| compound | space group | case | functional | remark | result | expt. |
|---|---|---|---|---|---|---|
| orthorhombic NbTaO5 | Pmn21 | +1.5% (001) biaxial strain | DFT (LDA) | - | electron effective mass m* 0.55 m₀ | - |
| trigonal SrGeTeS6 | P-31m | - | DFT-r2SCAN | - | formation energy from the elements -0.38 eV atom⁻¹ | - |
| cubic BiK3 | Fm-3m | P = 2 GPa | DFT-PBEsol | - | electron effective mass m* 0.09 m₀ | - |
| trigonal NbSrAsO6 | P312 | - | SCAN | - | direction-averaged hole mass mh (harmonic mean) 5.776 m₀ | - |
| rhombohedral Ge2SiC2 | R3m | - | DFT-r2SCAN | - | theoretical band gap Eg 0.00 eV | - |
| SrCo2Ga9 | P6/mmm | - | DFT-PBE | - | a-axis lattice constant 7.939 Å; c lattice constant 3.908 Å | - |
| cubic Pb2LiO6I | Fm-3m | (111) biaxial strain, ε∥ = +3%, ε⊥ = 0 | AM05 | - | theoretical band gap Eg 1.94 eV | - |
| orthorhombic PtRhMo2 | Pmm2 | -1.6% (100) biaxial strain | DFT-PBEsol | doubtful | mean magnitude of the group velocity on the Fermi surface 4.245 10⁵ m/s | - |
| trigonal HfSi5C6 | P3m1 | - | GFN1-xTB (tight binding) | doubtful | electron effective mass m* 7.83 m₀ | - |
| stannite Cu2HgSnSe4 | I-42m | - | PW91 | - | theoretical band gap Eg 0.00 eV | band gap 0.17 eV (tetragonal) |
| monoclinic ordered AlP0.25As0.75 | Cm | - | DFT-PBEsol | - | a-axis lattice constant 14.75 Å; cell length b 3.972 Å; c lattice constant 6.876 Å; density 3.389 g cm⁻³; mean NN distance 2.417 Å; conventional unit cell angle β 117.8 ° | - |
| trigonal HfSSe | P3m1 | - | DFT-HSE06 | - | theoretical smallest direct gap 2.393 eV | - |
| C15 Ni2La | Fd-3m | +0.5% (110) biaxial strain | DFT-PBE | - | density 8.452 g cm⁻³; mean NN distance 2.751 Å; smallest first-neighbour distance of lanthanum 3.047 Å; maximum first-shell La–neighbour separation r_max 3.201 Å; strain perpendicular to the (110) plane -0.539 % | - |
| trigonal Mn2PCl | P3m1 | - | DFT (LDA) | doubtful: it includes the strain energy of another functional's geometry | formation energy from the elements 0.05 eV atom⁻¹ | - |
| hexagonal ordered YIn0.5Ga0.5O3 | P-6m2 | P = 1.5 GPa | DFT-PBE | - | (V − V0)/V0 -0.977 % | - |
| monoclinic ordered Sr0.5Ca0.5Ni2As2 | C2/m | - | SevenNet-0 (machine-learned potential) | - | frequency of the lowest Γ-point optical mode (negative values denote imaginary frequencies) 16.50 1/cm | - |
| cubic AlLu4LiS8 | F-43m | - | DFT-PBEsol | - | formation energy from the elements -1.80 eV atom⁻¹ | - |
| cubic MnTiSr2O6 | Fm-3m | +1.2% (001) biaxial strain | MACE-MPA-0 (machine-learned potential) | - | E_strained − E_unstrained 2.811 meV atom⁻¹; mean in-plane stress σ∥ (positive = tensile) 3.110 GPa | - |
| rhombohedral ordered HgS0.4Se0.4Te0.2 | R3m | - | DFT-PBEsol | - | mean atomic volume 28.7 Å3/atom | - |
| InGaAlAs3 | Cm | - | DFT-r2SCAN | without LO-TO splitting | highest-frequency Γ mode without LO–TO splitting 352 1/cm | - |
| cubic Co2W | Fd-3m | - | DFT (LDA) | - | net magnetic moment μ 0.00 μB per atom | - |
| tetragonal ErS2 | P4/nmm | - | DFT-HSE06 | - | theoretical band gap Eg 0.00 eV | - |
| trigonal Ir3Ru4 | P3m1 | P = 3 GPa | WC | - | mean density of states in a window of roughly ±0.4 eV centred on EF 0.863 states/eV per atom | - |
| monoclinic SnZrO4 | Pc | - | PBEsol+U | - | theoretical smallest direct gap 3.039 eV | - |
| hexagonal SnBiAu2 | P-6m2 | - | DFT-PBEsol | - | ρ0λ within the basal plane 10.20 10⁻¹⁶ Ω m²; ρλ figure of merit for c-axis transport 12.72 10⁻¹⁶ Ω m²; Hill-averaged Poisson ratio 0.390; longitudinal wave speed cL in a polycrystal 3.073 km/s; aggregate shear-wave velocity VS 1.305 km/s; Debye temperature ΘD from the average sound velocity 152.4 K | - |
| Ga4N3P | Amm2 | - | DFT-PBEsol | - | frequency of the lowest Γ-point optical mode (negative values denote imaginary frequencies) 92.42 1/cm | - |
| Ga3AlO6 | R3 | +3% biaxial strain in the (0001) plane | MACE-MPA-0 (machine-learned potential) | - | E_strained − E_unstrained 23.32 meV atom⁻¹; mean in-plane stress σ∥ (positive = tensile) 12.38 GPa | - |
| cubic TlCl | Fm-3m | - | DFT-PBE | doubtful | longitudinal wave speed cL in a polycrystal 2.230 km/s; aggregate shear-wave velocity VS 1.109 km/s; Debye temperature ΘD from the average sound velocity 113.7 K | TlCl (CsCl type, Pm-3m): longitudinal speed of sound 2.276 km/s (300 K, Hill average from single-crystal constants, ultrasonic pulse), transverse speed of sound 1.147 km/s (300 K, Hill average from single-crystal constants, ultrasonic pulse); TlCl (Pm-3m): Debye temperature 141 K (from elastic constants, ultrasonic elastic constants at 150-300 K) |
| trigonal PtHf3S3Se5 | P3m1 | - | HSE03 | - | theoretical smallest direct gap 1.409 eV | - |
| hexagonal close-packed Re | - | - | DFT-PBE | - | incompressibility 374 GPa | bulk modulus 360 GPa (hexagonal close-packed, ultrasonic) |
| cubic Rh3YC | Pm-3m | - | HSEsol | - | theoretical band gap Eg 0.00 eV | - |
| B20 BeAu | - | - | PET-MAD-S 1.6 (machine-learned potential) | - | mean atomic volume 13.0 Å3/atom | volume 12.71 Å³/atom (diffraction) |